Simulation summary

formula & space group & system & functional & remark & result & experiment \\
\hline
Na2SrSnI6 & R3 & Li substituting for Na (site 2 of 2), 1 in 6 & GW (G0W0 from PBEsol) & - & calculated widest gap near the Fermi level 4.214 eV; calculated gap between filled and empty levels 4.214 eV & - \\
orthorhombic WMoSSe$_3$ & Pmm2 & Cl atom occupying a S lattice site (ClS), 1/8 substitution & DD-PBE0 & - & calculated widest gap near the Fermi level 0.512 eV; net spin moment of the cell 1 μB; largest spin moment on one atom 0.433 μB & - \\
trigonal Cs$_2$IrPdO$_6$ & P$\bar{3}$m1 & - & hybrid DFT (HSE06) & not the ground state & calculated widest gap near the Fermi level 1.910 eV; calculated gap between filled and empty levels 1.910 eV; largest spin moment on one atom 1.362 μB & - \\
Mg2C3 & Pnnm & Ni substituting for Mg, 12.5% Ni & SOGGA11 & doubtful: the moment doesn't fit the electron count, so bands are partly filled on this k-mesh & calculated widest gap near the Fermi level 0.612 eV; calculated gap between filled and empty levels 0.000 eV & - \\
CsNa2H3 & Immm & - & DFT-LDA & - & calculated widest gap near the Fermi level 2.588 eV; calculated gap between filled and empty levels 2.588 eV & - \\
monoclinic CdZn$_6$O$_7$ & C2 & N atom occupying an O lattice site (NO) (site 1 of 4), 7.14% N doping & hybrid DFT (HSE06) & - & calculated widest gap near the Fermi level 1.516 eV; calculated gap between filled and empty levels 1.516 eV; net spin moment of the cell 1 μB; largest spin moment on one atom 0.617 μB & - \\
monoclinic Sb$_2$AsS$_2$ & C2/m & - & HISS & - & calculated widest gap near the Fermi level 0.840 eV; calculated gap between filled and empty levels 0.840 eV & - \\
Zn2Ta4SO11 & Pm & - & DD-r²SCANH & - & calculated widest gap near the Fermi level 3.989 eV; calculated gap between filled and empty levels 3.989 eV & - \\
half-Heusler TaIrGe & - & Co atom occupying an Ir lattice site (CoIr), 1/8 substitution & optB88-vdW & - & calculated widest gap near the Fermi level 0.976 eV; calculated gap between filled and empty levels 0.976 eV & undoped TaIrGe (cubic half-Heusler (LiAlSi-type), F-43m): band gap = 1.64 eV (ceramic, 300 K, UV-vis diffuse reflectance) \\
tetragonal LiYS$_2$ & I4$_1$/amd & - & r²SCAN+rVV10 & - & calculated widest gap near the Fermi level 2.352 eV; calculated gap between filled and empty levels 2.352 eV & - \\
rhombohedral Mg$_3$V$_2$O$_8$ & R$\bar{3}$m & - & hybrid DFT (HSE06) & - & calculated widest gap near the Fermi level 4.978 eV; calculated gap between filled and empty levels 4.978 eV & Mg3V2O8 (Cmce): optical gap = 3.85 eV (fundamental absorption boundary, optical absorption) \\
monoclinic SrCaMgPSb & Cc & neutral Ca antisite on the Sr site (CaSr), supercell of 30 atoms & hybrid DFT (HSE06) & - & calculated widest gap near the Fermi level 1.522 eV; calculated gap between filled and empty levels 1.522 eV & - \\